## Li4NH (lithium nitride hydride) [I41/a], (001) slab, thickness t = 7.4 Å
LAK results
remark: doubtful: it includes the strain energy of another functional's geometry
surface energy σ: 0.82 J m⁻²

## Na4ZnCdS4 [I222], (001) slab, thickness t = 16.3 Å
DFT-r2SCAN results
surface energy σ: 0.35 J m⁻²

## GeSiC2 [P-4m2], In-on-Ge substitution (In(Ge)), 1 out of 8
DFT-HSE06 results
calculated largest Eg near the Fermi energy: 2.050 eV
calculated E_LUMO − E_HOMO: 0.000 eV

## TiSnSe4 [P2/m]
PBE+D3(BJ) results
electronic density of states near the Fermi level (within about 0.2 eV): 0.295 states/eV per atom

## GaBP2 [P3m1], Si-on-Ga substitution (Si(Ga)), 1 out of 9
PW91 results
remark: doubtful: it includes the strain energy of another functional's geometry
substitution energy: 0.58 eV

## CoNiBr4 [C2/m], two-dimensional crystal, 1 ML
rev-vdW-DF2 results
remark: doubtful: the cells may be in different spin or electronic states, so their differences needn't come from the stated change
largest local spin magnetic moment μ_spin: 2.415 μ_B

## K4Na4SiGe3As8 [C2]
DFT-PBEsol results
remark: doubtful
effective mass of electrons: 0.14 m_0

## Hf3S4Se2 [Cm], two-dimensional crystal, 1 ML
PBE+D3(BJ) results
nearest-neighbor distance averaged over all atoms: 2.570 Å
separation of the outermost nuclei along the surface normal: 3.087 Å
lattice parameter along the a axis: 3.655 Å
unit cell dimension b: 18.96 Å

## In3Al2NAs4 [R3m], (010) slab, thickness t = 6.0 Å
PBE+D4 results
ionization potential: 5.02 eV

## α-cesium tin iodide [Pm-3m]
PET-OMAD-S (machine-learned potential) results
formation energy: -1.08 eV atom⁻¹

## rock-salt CdS [Fm-3m], (001) surface, 16.2 Å film
DFT-PBE results
calculated Eg: 0.24 eV
experiment: bulk CdS (wurtzite, P63mc): band gap 2.42 eV (at Γ)

## TaMoS2Se2 [P3m1], neutral missing S atom (V(S)) (next to 3 Ta), 24-atom simulation cell, -1.5% equibiaxial strain parallel to (0001)
PBE+D3(BJ) results
remark: doubtful
electronic density of states near the Fermi level (within about 0.4 eV): 0.331 states/eV per atom

## rock-salt niobium carbide [Fm-3m], neutral N at an interstitial site (N(i)), 32-atom simulation cell
DFT-PBE results
electronic density of states near the Fermi level (within about 0.4 eV): 0.335 states/eV per atom

## AgCuAl2O4 [P-6m2], (11-20) slab, thickness t = 4.4 Å
vdW-DF-cx results
E_vac − E_CBM: 3.77 eV

## HfTa2C3 [I4/mmm], (001) slab, thickness t = 13.5 Å
r2SCAN+SOC results
work function: 3.60 eV

## α-cristobalite SiO2 [P41212], (001) surface, 5.3 Å film
DFT-PBE results
calculated minimum direct band gap: 3.355 eV
experiment: bulk SiO2 (P42/mnm): optical gap 8.75 eV (single crystal, 290 K, optical absorption threshold)